First-principles data

Q: What does the RPA on formation and cohesion (on r²SCAN's orbitals) give for MoN [P63/mmc]?
A: The E_coh (RPA) is 5.96 eV per atom and the random-phase-approximation (RPA) formation energy is -0.399 eV per atom.
Experiment gives MoN (phase not stated) a formation enthalpy of -70 kJ/mol, or -0.363 eV/atom.

Q: What does the RPA on formation and cohesion (on r²SCAN's orbitals) give for ZnCo8 [I4/mmm, tetragonal]?
A: The E_coh (RPA) is 3.77 eV per atom.

Task: estimate the the RPA on formation and cohesion (on r²SCAN's orbitals) result for W2Si [Fddd, orthorhombic].
Answer: E_coh (RPA) 7.22 eV per atom and random-phase-approximation (RPA) formation energy -0.113 eV per atom

Task: estimate the the RPA on formation and cohesion (on r²SCAN's orbitals) result for Hg8Ba [I4/mmm, tetragonal].
Answer: E_coh (RPA) 0.84 eV per atom and random-phase-approximation (RPA) formation energy -0.282 eV per atom

Task: estimate the the RPA on formation and cohesion (on r²SCAN's orbitals) result for TeS2 [R-3m].
Answer: E_coh (RPA) 2.41 eV per atom and random-phase-approximation (RPA) formation energy 0.15 eV per atom

Q: What does the RPA on formation and cohesion (on r²SCAN's orbitals) give for Li6Si2O7 [P-421m, tetragonal]?
A: The E_coh (RPA) is 4.98 eV per atom and the random-phase-approximation (RPA) formation energy is -2.66 eV per atom.

Task: estimate the the RPA on formation and cohesion (on r²SCAN's orbitals) result for SrCl2F8 [I422, tetragonal].
Answer: E_coh (RPA) 2.33 eV per atom and random-phase-approximation (RPA) formation energy -1.45 eV per atom

Q: What does the RPA on formation and cohesion (on r²SCAN's orbitals) give for OsTi3 [Fm-3m, cubic]?
A: The E_coh (RPA) is 5.87 eV per atom.

Q: What does the RPA on formation and cohesion (on r²SCAN's orbitals) give for SrLi4P2 [R-3m, rhombohedral]?
A: The E_coh (RPA) is 2.96 eV per atom and the random-phase-approximation (RPA) formation energy is -0.97 eV per atom.

Task: estimate the the RPA on formation and cohesion (on r²SCAN's orbitals) result for Sr7ZrB6O18 [R-3, rhombohedral].
Answer: E_coh (RPA) 6.10 eV per atom

Q: What does the RPA on formation and cohesion (on r²SCAN's orbitals) give for Al2AuNb [P4/mmm, tetragonal]?
A: The E_coh (RPA) is 4.60 eV per atom and the random-phase-approximation (RPA) formation energy is -0.429 eV per atom.

Task: estimate the the RPA on formation and cohesion (on r²SCAN's orbitals) result for Pt3YGe [P4mm, tetragonal].
Answer: E_coh (RPA) 5.90 eV per atom and random-phase-approximation (RPA) formation energy -0.93 eV per atom

Q: What does the RPA on formation and cohesion (on r²SCAN's orbitals) give for Mg3Pd [P63/mmc]?
A: The E_coh (RPA) is 2.32 eV per atom and the random-phase-approximation (RPA) formation energy is -0.40 eV per atom.

Q: What does the RPA on formation and cohesion (on r²SCAN's orbitals) give for Ti8C3N4 [C2/m, monoclinic]?
A: The E_coh (RPA) is 6.52 eV per atom.

Q: What does the RPA on formation and cohesion (on r²SCAN's orbitals) give for TiRuAs [Ima2]?
A: The E_coh (RPA) is 5.42 eV per atom.

Q: What does the RPA on formation and cohesion (on r²SCAN's orbitals) give for Zr2RhAu3 [P4mm]?
A: The E_coh (RPA) is 5.23 eV per atom.

Task: estimate the the RPA on formation and cohesion (on r²SCAN's orbitals) result for Be2AuZr2 [P4/mbm, tetragonal].
Answer: E_coh (RPA) 4.73 eV per atom

Task: estimate the the RPA on formation and cohesion (on r²SCAN's orbitals) result for ordered BeSiAs0.5P1.5 [C2, monoclinic].
Answer: E_coh (RPA) 3.96 eV per atom and random-phase-approximation (RPA) formation energy -0.44 eV per atom

Task: estimate the the RPA on formation and cohesion (on r²SCAN's orbitals) result for In4Pt3 [R-3m, rhombohedral].
Answer: E_coh (RPA) 4.30 eV per atom

Task: estimate the the RPA on formation and cohesion (on r²SCAN's orbitals) result for Mn3Zn5 [Cmmm].
Answer: E_coh (RPA) 1.67 eV per atom

Task: estimate the the RPA on formation and cohesion (on r²SCAN's orbitals) result for tetragonal Cu2BaS2.
Answer: E_coh (RPA) 3.91 eV per atom and random-phase-approximation (RPA) formation energy -1.159 eV per atom

Q: What does the RPA on formation and cohesion (on r²SCAN's orbitals) give for BeMgSe2 [I-42d, tetragonal]?
A: The E_coh (RPA) is 3.56 eV per atom and the random-phase-approximation (RPA) formation energy is -1.24 eV per atom.

Q: What does the RPA on formation and cohesion (on r²SCAN's orbitals) give for NbGaGe [Cmcm]?
A: The E_coh (RPA) is 4.89 eV per atom and the random-phase-approximation (RPA) formation energy is -0.37 eV per atom.

Q: What does the RPA on formation and cohesion (on r²SCAN's orbitals) give for Ca2Si5N8 [Cc, monoclinic]?
A: The E_coh (RPA) is 5.55 eV per atom and the random-phase-approximation (RPA) formation energy is -1.31 eV per atom.

Q: What does the RPA on formation and cohesion (on r²SCAN's orbitals) give for BaNaTeF [P4/nmm, tetragonal]?
A: The E_coh (RPA) is 3.93 eV per atom and the random-phase-approximation (RPA) formation energy is -2.50 eV per atom.

Task: estimate the the RPA on formation and cohesion (on r²SCAN's orbitals) result for BiPd [P63/mmc, hexagonal].
Answer: E_coh (RPA) 3.38 eV per atom and random-phase-approximation (RPA) formation energy -0.332 eV per atom

Task: estimate the the RPA on formation and cohesion (on r²SCAN's orbitals) result for Al4(P2S6)3 [C2].
Answer: E_coh (RPA) 3.59 eV per atom and random-phase-approximation (RPA) formation energy -0.66 eV per atom

Q: What does the RPA on formation and cohesion (on r²SCAN's orbitals) give for δ-NiIn [Pm-3m]?
A: The E_coh (RPA) is 3.52 eV per atom and the random-phase-approximation (RPA) formation energy is -0.15 eV per atom.
Measurements on NiIn (P6/mmm) find a formation enthalpy of -47.3 kJ/mol (at 298 K).

Task: estimate the the RPA on formation and cohesion (on r²SCAN's orbitals) result for SrCaCuGe3 [Fmmm].
Answer: E_coh (RPA) 3.54 eV per atom and random-phase-approximation (RPA) formation energy -0.55 eV per atom

Task: estimate the the RPA on formation and cohesion (on r²SCAN's orbitals) result for AlAsO3 [R-3, rhombohedral].
Answer: E_coh (RPA) 5.07 eV per atom